{"formula": "InAlSbAs", "sg": "P3m1", "xc": "vdW-DF-C09", "remark": "doubtful: it includes the strain energy of another functional's geometry", "formation energy [eV/atom]": -0.18}
{"formula": "Sb4SSe2Te3", "sg": "Cm", "case": "sheet, 1 layer", "xc": "PBE+D3(BJ)", "formation energy [eV/atom]": -0.11}
{"formula": "A15 Nb3Al", "sg": "Pm-3n", "measured": "formation enthalpy -77 kJ/mol (powder, 298 K, Knudsen effusion vapour pressure)", "xc": "DFT (r2SCAN)", "formation energy [eV/atom]": -0.23}
{"formula": "Ga4AlAs2P2Sb", "sg": "Cm", "xc": "SevenNet-l3i5 (machine-learned potential)", "formation energy [eV/atom]": -0.35}
{"formula": "CaZnF4", "sg": "Cmmm", "xc": "PET-MAD-S 1.6 (machine-learned potential)", "formation energy [eV/atom]": -3.37}
{"formula": "KMnFeAs2 (potassium manganese iron arsenide)", "sg": "Cmme", "xc": "DFT (PBEsol)", "formation energy [eV/atom]": -0.30}
{"formula": "SnSi5N8", "sg": "Pm", "xc": "AM05", "remark": "doubtful: it includes the strain energy of another functional's geometry", "formation energy [eV/atom]": -0.82}
{"formula": "Ta2Nb2C3", "sg": "R3m", "xc": "MACE-MPA-0 (machine-learned potential)", "formation energy [eV/atom]": -0.56}
{"formula": "ZnAuGe2 (zinc gold germanide)", "sg": "Pmn2_1", "xc": "DFT (r2SCAN)", "remark": "doubtful: it includes the strain energy of another functional's geometry", "formation energy [eV/atom]": 0.21}
{"formula": "WMo intermetallic", "sg": "Cmmm", "xc": "DFT (PBE)", "remark": "doubtful: it includes the strain energy of another functional's geometry", "formation energy [eV/atom]": 0.01}
{"formula": "HfSTe", "sg": "P3m1", "case": "2D form, layer count 1", "xc": "rev-vdW-DF2", "formation energy [eV/atom]": -1.29}
{"formula": "Ga2Te3 (gallium telluride)", "sg": "Cc", "measured": "Ga2Te3 (F-43m): formation enthalpy -193 kJ/mol (298 K, calorimetry)", "xc": "DFT (PBE)", "formation energy [eV/atom]": -0.32}
{"formula": "MgZn3O4", "sg": "Pm-3m", "xc": "DFT (r2SCAN)", "formation energy [eV/atom]": -1.89}
{"formula": "GeBiSbTe4", "sg": "R3m", "xc": "DFT (LDA)", "formation energy [eV/atom]": -0.14}
{"formula": "AlIn2GaTe3Se", "sg": "Immm", "xc": "SevenNet-l3i5 (machine-learned potential)", "formation energy [eV/atom]": -0.26}
{"formula": "ZrSnSe3S", "case": "2D form", "xc": "DFT (PBEsol)", "formation energy [eV/atom]": -0.81}
{"formula": "ZB GaAs", "measured": "formation enthalpy -17 kcal/mol (298 K)", "xc": "DFT (r2SCAN)", "remark": "doubtful: it includes the strain energy of another functional's geometry", "formation energy [eV/atom]": -0.45}
{"formula": "Ga2NAs", "sg": "P3m1", "xc": "MACE-MPA-0 (machine-learned potential)", "formation energy [eV/atom]": -0.13}
{"formula": "Ni4SiGe3", "sg": "P2_1/m", "xc": "PET-OMat-S (machine-learned potential)", "formation energy [eV/atom]": -0.33}
{"formula": "Sn3SiGe8", "sg": "P31m", "xc": "DFT (PBEsol)", "formation energy [eV/atom]": 0.08}
{"formula": "Ti2CSi", "sg": "Pmc2_1", "xc": "DFT (PBEsol)", "formation energy [eV/atom]": -0.57}
{"formula": "Y3InPN3", "sg": "P4/mmm", "xc": "SCAN", "remark": "doubtful: it includes the strain energy of another functional's geometry", "formation energy [eV/atom]": -1.18}
{"formula": "TiTa2NbC4 (titanium tantalum niobium carbide)", "sg": "P2/m", "xc": "DFT (PBE)", "formation energy [eV/atom]": -0.74}
{"formula": "ScAlB2N4", "sg": "P3m1", "xc": "DFT (LDA)", "formation energy [eV/atom]": -1.19}